We ran PBE+D3 on a neutral C-on-Ge antisite in GeSi5C6 (space group P3m1) (48-atom cell) and found that its theoretical widest band gap in the vicinity of the Fermi level is 1.490 eV and its theoretical energy of the lowest unoccupied state relative to the highest occupied state is 1.490 eV.

When the (11-20) surface of Li2NbBiO6 (space group R-3) (5.2 Å film) is calculated with HSE06@PBE, the EA is 5.32 eV.

As measured, bulk WMoS4 (alloy, P63/mmc) has a smallest direct gap of 1.92 eV (80 K, reflectance). We ran vdW-DF-C09 on a 2D form of monoclinic WMoS₄ (space group C2/m) (3 layers) and found that its theoretical smallest valence-to-conduction band gap at the same k-point is 1.625 eV.

We ran optB88-vdW on HfZrMoW3 (space group R3m) and found that its near-Fermi-level density of states (DOS, window half-width ≈ 0.4 eV) is 0.517 states/eV per atom.

When undoped BaS (Fm-3m) is measured, the band gap is 3.88 eV. We ran HSE06 on a N substitutional on S (N_S) in rock-salt BaS (space group Fm-3m) (25% N) and found that its theoretical widest band gap in the vicinity of the Fermi level is 1.080 eV, its theoretical energy of the lowest unoccupied state relative to the highest occupied state is 0.000 eV, its net μ_spin per cell is 1 Bohr magnetons and its maximum spin magnetic moment on a single atom is 1.018 Bohr magnetons.

We ran r2SCAN on monoclinic SnCd₂S₃ (space group P2₁/m) and found that its formation enthalpy is -0.61 eV/atom.

We ran r2SCAN on a 2D form of GaAl₃Te₄ and found that its valence band maximum below the vacuum level is 5.07 eV.

When orthorhombic NbZrHfN₃ (space group Imm2) is calculated with LDA, the near-Fermi-level density of states (DOS, window half-width ≈ 0.2 eV) is 0.327 states/eV per atom.

Measurements on GaAgS2 (I-42d) find a band gap of 2.73 eV. We ran HSE06+D3(BJ)-ATM on tetragonal GaAgS₂ and found that its theoretical smallest valence-to-conduction band gap at the same k-point is 2.063 eV.

When the (10-10) surface of CaGa2 (space group P63/mmc) (3.8 Å film) is calculated with r2SCAN, the E_surf is 1.05 J/m².

In the lab, bulk TiO2 (anatase, I41/amd) shows a smallest direct gap of 3.5 eV. When the α-PbO2-type TiO₂ (0 0 1) surface (4.9 Å film) is calculated with SCAN, the theoretical smallest valence-to-conduction band gap at the same k-point is 2.874 eV.

We ran PBEsol on the hexagonal MoAs (11-20) surface (space group P6₃/mmc) (6.6 Å film) and found that its E_surf is 1.84 J/m².

When a C substitutional on N (C_N) (site 4 of 4) in monoclinic ZnMgSi₂N₄ (space group P2₁) (12.5% C) is calculated with PBE, the theoretical widest band gap in the vicinity of the Fermi level is 2.429 eV and the theoretical energy of the lowest unoccupied state relative to the highest occupied state is 0.495 eV.

We ran PBEsol on delta-SnAu and found that its near-Fermi-level density of states (DOS, window half-width ≈ 0.4 eV) is 0.333 states/eV per atom.

Experiment gives HfB2 (P6/mmm) a band gap of 0 eV (a metal, no gap). We ran LDA on orthorhombic HfB₂ (space group Cmmm) and found that its theoretical band gap is 0.00 eV.

We ran MACE-MPA-0 (machine-learned potential) on Sn2GeSTe2 (space group P3m1) and found that its volume is 29.3 Å³/atom.